First-principles data

PBE predicts that wurtzite BeO [P63mc] (+1.2% biaxial strain in the (0001) plane) has a calculated band gap of 7.18 eV. As measured, unstrained BeO (P63mc) has a band gap of 10.6 eV.
LDA gives PtVTe<sub>4</sub> [P2/m] ((001) biaxial strain, ε = -1%) a calculated band gap of 0.00 eV.
optB86b-vdW gives Zn<sub>2</sub>CdO<sub>3</sub> [Imm2] ((001) biaxial strain, ε = +1.5%) (remark: doubtful: the gap is so narrow that the bands may be crossed or inverted) a calculated band gap of 0.14 eV.
PBE predicts that Sn<sub>2</sub>CuAu [Pnnm] (uniaxial strain ∥ [001]: +1%) has a calculated band gap of 0.00 eV.
GLLB-SC predicts that cubic Si<sub>3</sub>N<sub>4</sub> has a calculated band gap of 5.90 eV. In experiments on it, the band gap is 4.85 eV (powder, soft X-ray emission and absorption).
HSE06 predicts that HfZrO<sub>4</sub> [P4/mmm] (using the ZrTiO<sub>4</sub> cell parameters) has a calculated band gap of 5.16 eV.
PBE predicts that a nanosheet of HgZnBr<sub>4</sub> (biaxially strained in plane by +3.6%) has a calculated band gap of 2.05 eV.
HSE06 predicts that BaO [P4/nmm] has a calculated band gap of 4.92 eV. Experiment gives BaO (rocksalt, Fm-3m) a band gap of 4.0 eV.
vdW-DF-cx predicts that Ga<sub>3</sub>Fe [P4<sub>2</sub>/mnm] has a calculated band gap of 0.42 eV.
PBEsol predicts that Sn<sub>3</sub>Si<sub>7</sub> [I-4m2] (uniaxial strain ∥ [001]: -1.5%) has a calculated band gap of 0.00 eV.
r²SCAN predicts that Cu<sub>3</sub>Ni<sub>2</sub> [C2/m] ((001) biaxial strain, ε = +1.2%) has a calculated band gap of 0.00 eV.
r²SCAN predicts that SiGe [P3m1] has a calculated band gap of 0.58 eV. As measured, Si0.5Ge0.5 (alloy, amorphous) has an optical gap of 1.43 eV (film, hydrogenated a-Si,Ge:H, about 50 at.% Ge, magnetron sputtered, Tauc plot).